Computed values

Formula  Space group  Case  Theory  Remark  Result  lab value
BaCa₃Pd (101̄0)  #194  slab thickness = 7.0 Å  optB88-vdW  -  calculated band gap 0.00 eV  -
Ba₂IrPtGe  #129  neutral Ir monovacancy, 30-atom supercell  TM  -  density of states within about 0.4 eV of the Fermi level 0.453 states/eV per atom  -
Cs₃Rb₂I₅ (100)  #12  slab thickness = 15.3 Å  r2SCAN meta-GGA  -  surface energy 0.23 J/m²  -
SmBiO₂Br₂  #99  -  HLE17  -  calculated band gap 0.00 eV  -
LaAu10Ag2  P-1  neutral H interstitial, 26-atom cell, from the pure elements  DFT (PBEsol)  -  formation energy 0.48 eV  -
Sc4InGeC2  P-6m2  neutral Sc-on-Ge antisite, 32-atom cell  MS-B86bl  -  density of states within about 0.4 eV of the Fermi level 0.496 states/eV per atom  -
Y₄Ge₂N (001)  #139  slab thickness = 7.5 Å  HSE06 hybrid DFT  -  work function 2.60 eV  -
orthorhombic MnAl₆  -  Cd-on-Mn substitution, substituted fraction x = 1/6  r2SCAN meta-GGA  -  substitution energy 2.94 eV  -
ZrTaCSn  #164  -  PET-OMAD-S (machine-learned potential)  without LO-TO splitting  highest zone-center phonon 639 cm⁻¹  -
Ni₂CuIn  #119  -  r2SCAN meta-GGA  -  lattice constant a 3.760 Å; lattice constant c 7.323 Å; density 9.486 g/cm³; mean distance to the nearest neighbour 2.624 Å; shortest distance between two atoms 2.624 Å  -
Ni₄Au₂Cu₂Ag  #8  -  MACE-MPA-0 (machine-learned potential)  -  formation energy 0.11 eV per atom  -
Ca₂Cu₇Al₃  #10  Hg-on-Al substitution (next to 2 Al and 6 Cu), substituted fraction x = 1/6  DFT-LDA  -  density of states within about 0.4 eV of the Fermi level 0.435 states/eV per atom  -
Ti₆CoSe₂  #157  neutral Ti monovacancy (11-fold site), 27-atom supercell  HSE06 hybrid DFT  -  density of states within about 0.4 eV of the Fermi level 0.564 states/eV per atom  -
Na₃AuCo₄O₈  #44  -  r²SCAN+rVV10  doubtful: it includes the strain energy of another functional's geometry  formation energy -1.41 eV per atom  -
Ir₄Rh (101̄1)  #166  slab thickness = 4.7 Å  r²SCAN+SOC  doubtful: it includes the strain energy of another functional's geometry  surface energy 2.88 J/m²  -
Rb₂KAt₃ (112̄0)  #164  slab thickness = 10.4 Å  HSE06 hybrid DFT  -  ionization energy 5.70 eV  -
MnPt5Ni6  Cmmm  (010) surface, 11.2 Å film  DFT (PBEsol)  -  surface energy 2.31 J/m²  -
Ni2Cu2Al3  R3m  -  r2SCAN meta-GGA  -  density of states within about 0.4 eV of the Fermi level 0.524 states/eV per atom  -
L10 CoNi  P4/mmm  (110) surface, 5.1 Å film  SevenNet-l3i5 (machine-learned potential)  -  surface energy 2.49 J/m²  -
RuPd₇  #225  Ni-on-Ru substitution, substituted fraction x = 1/4  HLE17  -  density of states within about 0.4 eV of the Fermi level 1.640 states/eV per atom  -
orthorhombic AgInS₂  -  -  HSEsol  -  calculated smallest direct gap 1.558 eV  band gap = 1.94 eV (powder, diffuse reflectance)
GaB₃N₃P (112̄0)  #156  slab thickness = 4.3 Å  r2SCAN meta-GGA  -  ionization energy 5.21 eV  -
TaMo₂S₃Se₃  #8  -  DFT-LDA  -  density of states within about 0.2 eV of the Fermi level 0.361 states/eV per atom  -
FeCo₃  #129  -  r2SCAN meta-GGA  -  density of states within about 0.4 eV of the Fermi level 0.711 states/eV per atom; spin polarisation near the Fermi level -64.66 %; largest spin moment on one atom 3.005 μB  -